[M06-SX] Ag3AsO4 (silver orthoarsenate) in P-43n, #218, (001) in-plane biaxial strain of +3%: calculated bandgap energy = 1.51 eV [experiment: unstrained Ag3AsO4 (P-43n): band gap = 1.6 eV (powder)]
[MS-B86bl] YCu4Al in F-43m, #216: calculated bandgap energy = 0.00 eV
[r2SCAN] Zn4SeS2Te in Cm, #8: calculated bandgap energy = 1.22 eV
[HSE06] chalcopyrite ZGP, ε_biax = +3.6% in the (001) plane, all other strains zero: calculated bandgap energy = 1.79 eV [experiment: unstrained ZnGeP2 (chalcopyrite, I-42d): band gap = 2.2 eV (298 K)]
[HSE06] Ti2Re in P-3m1, #164: calculated bandgap energy = 0.00 eV
[evGW0@r²SCAN] Be2Hg2STe3 in Pmm2, #25, ε_biax = -3% in the (001) plane, all other strains zero: calculated bandgap energy = 1.20 eV
[LDA] In3Ga2AlSb6 in Pmm2, #25: calculated bandgap energy = 0.00 eV
[RS-DDH+SOC] Mg5SSeTe3 in R3m, #160, +0.8% strain applied along the [0001] axis: calculated bandgap energy = 2.65 eV
[r²SCAN+rVV10] BaCaZn2Ge2 in Imm2, #44: calculated bandgap energy = 0.00 eV
[PBEsol] Mg4BiSbN6 in Cm, #8: calculated bandgap energy = 0.88 eV
[HSE06] RuAl (ruthenium monoaluminide) in P213, #198: calculated bandgap energy = 0.00 eV [experiment: RuAl (Pm-3m): band gap = 0 eV (metallic, no gap)]
[PBEsol] KMg2Cd2P3 in R-3m, #166: calculated bandgap energy = 0.67 eV